Computed values

According to r²SCAN, orthorhombic Ga3 Pt1 Zr2 (space group Fmmm) has a volume of 17.5 Å³/atom.
At the r²SCAN level, triclinic Cs2 O13 P4 Ti1 (space group P-1) shows a volume of 16.0 Å³/atom. When it is measured, the volume is 15.60 Å³/atom (diffraction).
According to r2SCAN+rVV10, tetragonal In2 S2 Se1 (space group I4_1md) has a volume of 30.2 Å³/atom.
At the r²SCAN level, trigonal Na4Ti5O12 shows a volume of 11.1 Å³/atom. As measured, Na4Ti5O12 (P3) has a volume of 11.15 Å³/atom (295 K, diffraction).
According to r2SCAN+rVV10, hexagonal Br4 Gd1 H2 Pr1 (space group P-6m2) has a volume of 23.6 Å³/atom.
At the r²SCAN level, hexagonal Eu1 H1 P1 Zn1 (space group P6_3mc) shows a volume of 17.5 Å³/atom.
At the r²SCAN level, cubic Ga1 Nb1 Rh1 Ru1 (space group F-43m) shows a volume of 14.8 Å³/atom.
According to r²SCAN, tetragonal Ba2 Cu3 Ga1 Sn4 (space group P-4m2) has a volume of 24.1 Å³/atom.
According to r²SCAN, monoclinic C4 Co1 La3 (space group C2/m) has a volume of 17.0 Å³/atom.
At the r2SCAN+rVV10 level, Na3Ag2Cl6 (space group R-3m) shows a volume of 21.9 Å³/atom.
At the r²SCAN level, tetragonal Cu1 Fe2 Rh9 (space group P4/mmm) shows a volume of 13.4 Å³/atom.
According to r2SCAN+rVV10, Rb3Ho2YS6 (space group C2/m) has a volume of 26.7 Å³/atom.
According to r²SCAN, orthorhombic Al1 Ca8 In2 (space group Immm) has a volume of 32.6 Å³/atom.
According to r²SCAN, Zr5NbC5 (space group C2/m) has a volume of 13.8 Å³/atom.
According to r²SCAN, triclinic Ag2 Cu1 F8 Pb1 (space group P-1) has a volume of 14.7 Å³/atom.
According to r2SCAN+rVV10, C22H46N6S2 (space group P-1) has a volume of 8.0 Å³/atom.
According to r²SCAN, tetragonal Au1 Cu12 Pd3 (space group P4/mmm) has a volume of 12.5 Å³/atom.
At the r2SCAN+U level, monoclinic Na2Co2TeO6 shows a volume of 12.0 Å³/atom.
At the r²SCAN level, ZrNiAl3 (space group P21/m) shows a volume of 15.8 Å³/atom.
At the r2SCAN+rVV10 level, cubic Sb3 Se3 Te1 (space group I-43m) shows a volume of 29.2 Å³/atom.
According to r²SCAN, α-Ce3Al has a volume of 26.4 Å³/atom. Experiment gives it a volume of 29.27 Å³/atom (diffraction).
At the r²SCAN level, orthorhombic Ag8 Se6 Ti1 (space group Pmn2_1) shows a volume of 22.5 Å³/atom.
At the r²SCAN level, hexagonal Bi1 La3 Ni3 (space group P6_3/m) shows a volume of 24.8 Å³/atom.
According to r²SCAN, orthorhombic Cu1 In3 La6 (space group Pnnm) has a volume of 31.6 Å³/atom.
According to r2SCAN+U, RaFeO2Br (space group Cmcm) has a volume of 23.5 Å³/atom.
According to r²SCAN, ZrOsGe (space group P-62m) has a volume of 16.6 Å³/atom.
According to r²SCAN, rhombohedral Ag1 F3 Mg1 (space group R-3) has a volume of 13.3 Å³/atom.
According to r²SCAN, monoclinic Ca1 N6 Zr5 (space group C2/m) has a volume of 12.3 Å³/atom.
According to r²SCAN, monoclinic Re4 Si7 (space group Cm) has a volume of 13.7 Å³/atom.
According to r²SCAN, orthorhombic Al5 Au6 Mg1 (space group Cmmm) has a volume of 16.3 Å³/atom.
At the r2SCAN+U level, orthorhombic Co1 Mg14 O16 V1 (space group Pmmm) shows a volume of 9.4 Å³/atom.
At the r²SCAN level, YbFeOSe (space group P63mc) shows a volume of 17.9 Å³/atom.